Task: estimate the PBE+D3(BJ) result for InAl3O6 [Cm, #8] (ε_biax = +1% in the (001) plane).
Answer: volume 10.8 Å³ per atom

Task: estimate the PBE+D3(BJ) result for NbSeTe [P-6m2].
Answer: volume 23.2 Å³ per atom

Q: What does PET-OMat-S (machine-learned potential) give for BaTiO3 [Amm2, #38] (under uniaxial strain of +3% in the [010] direction)?
A: The volume is 14.0 Å³ per atom.
In experiments on unstrained BaTiO3 (Amm2), the volume is 12.87 Å³/atom (diffraction).

Task: estimate the LDA result for SrZn2As2 [P-3m1, #164].
Answer: volume 21.2 Å³ per atom

Task: estimate the MEAM (force field) result for CoCu3 [R-3m] (-1.5% biaxial strain in the (11-20) plane).
Answer: volume 11.5 Å³ per atom

Q: What does MS2 give for InP?
A: The volume is 25.6 Å³ per atom.
Measurements on it find a volume of 25.03 Å³/atom (diffraction).

Task: estimate the rev-vdW-DF2 result for InGaSe2 [P3m1, #156].
Answer: volume 27.3 Å³ per atom

Task: estimate the MEAM (force field) result for MnFeNi2 [I-4m2, #119].
Answer: volume 11.6 Å³ per atom